Within r2SCAN, rhombohedral Hf32BC16N15 in No. 166 (spin polarization neglected) is found to have a calculated density of 13.10 g/cm3, a cohesive energy of 7.83 eV per atom and a N(EF) of 0.166 per eV per atom.

Within r2SCAN, trigonal CoSi35C36 in No. 156 is found to have a calculated density of 3.28 g/cm3, a ΔE vs. competing phases of 58 meV/atom, a cohesive energy of 6.38 eV per atom and a N(EF) of 0.04 per eV per atom.

Experiment gives Pd3Nb (I4/mmm) a volume of 15.01 Å³/atom (diffraction). Within PBEsol, D022 Pd3Nb in No. 139 is found to have an average volume per atom of 15.0 Å³/atom.

Within r2SCAN, Tb2Pt6Ga in C2/m is found to have a ΔEf of -1.09 eV per atom.

Within r2SCAN, a dilute Zr solute in δ-Cr is found to have a Zr_Cr defect relaxation volume ΔV_rel of 9.9 Å^3.

Within r2SCAN, monoclinic Co13Fe2(100) surface in No. 12 is found to have a surface formation energy of 2.68 J m⁻².

Hf5BN4 in Cmcm was studied in r2SCAN, where its average volume per atom equals 11.8 Å³/atom.

Within derived from HSE06, and from the study of doping limits (r²SCAN+rVV10, against HSE06's band edges), Cu2InGaTe4 in I-4 is found to have an energy span from the hole-doping limit to the electron-doping limit of 0.97 eV.

Within the study of a defect (r²SCAN, against HSE06's band edges), interstitial S in triclinic ordered Ga0.5Al1.5O3 in No. 2 is found to have a formation energy of the defect with the Fermi level at mid-gap, under growth conditions that favour it of 5.44 eV and an interstitial formation energy at mid-gap (elemental reference) of 5.44 eV.

Interstitial Al in monoclinic Zr3Ca2O8 in No. 12 was studied in r2SCAN, where its voltage for inserting one aluminum atom equals -1.01 V, its relaxation volume Ω_rel of an interstitial aluminum atom equals 14.6 Å^3 and its change in total cell magnetisation on addition of one aluminum atom equals 1 μ_B.

Ca3Co4Ga4 in I-43m was studied in r2SCAN, where its shear modulus μ equals 41 GPa and its elastic modulus equals 103 GPa.

Within the study of a defect (r²SCAN, against HSE06's band edges), Cr replacing Ag in chalcopyrite InAgS2 in No. 122 is found to have a formation energy of the defect with the Fermi level at mid-gap, under growth conditions that favour it of 1.09 eV.

tetragonal Ga8FeZr2 in No. 123 was studied in r2SCAN, where its shear modulus μ equals 50 GPa and its elastic modulus equals 129 GPa.

orthorhombic AuSrBaSi3(111) surface in No. 69 was studied in r2SCAN, where its surface formation energy equals 0.72 J m⁻².

orthorhombic ordered ZnSe0.75S0.25 in No. 25 was studied in r²SCAN+rVV10, where its theoretical band gap equals 1.99 eV.

triclinic CrTe7S8O32 in No. 1 was studied in r2SCAN, where its ΔEf equals -1.10 eV per atom.

Within the Bethe-Salpeter equation (on r²SCAN's bands), monoclinic Ta2ThO7 in No. 12 (gap: HSE06) is found to have a BSE binding energy of the lowest singlet exciton of 0.418 eV, an energy spacing from the lowest singlet exciton (S1) to the first nondark one of 0.000 meV and an energy of the lowest singlet exciton relative to the lowest triplet of 12.0 meV.

triclinic Bi2Ca2O5 in No. 2 was studied in r²SCAN+U, scaled to measurement, where its r²SCAN+U emission energy Eem of Mn²⁺ equals 1.76 eV.

Within r2SCAN, monoclinic CoHf2P(10-1) surface in No. 11 (spin polarization neglected) is found to have a work function φ of 3.29 eV.

Within PBEsol, rhombohedral Mo2VTi2(10-11) surface in No. 166 is found to have a work function φ of 3.68 eV.

Within r2SCAN, CoBe3 in Fm-3m is found to have an average volume per atom of 8.2 Å³/atom.

Within r2SCAN, trigonal InBiTe in No. 164 is found to have a shear modulus μ of 11 GPa and an elastic modulus of 26 GPa.

AlTa4C3 MAX phase(0001) surface was studied in PET-MAD, on structures that it relaxed and DFT didn't (remark: on the Ta side of (0001), next to Ta), where its energy barrier for CO(ads) dissociation from a machine learning force field (MLFF), with structures optimised by the same model equals 1.32 eV, its energy of the CO dissociation transition state, optimised and evaluated with a machine-learned interatomic potential equals -1.26 eV and its co-adsorption energy of neighbouring CO fragments from a machine-learning interatomic potential at its own optimised geometries equals -2.97 eV.

Sc3GeN2 in P63/mmc was studied in r2SCAN, where its shear modulus μ equals 109 GPa and its elastic modulus equals 263 GPa.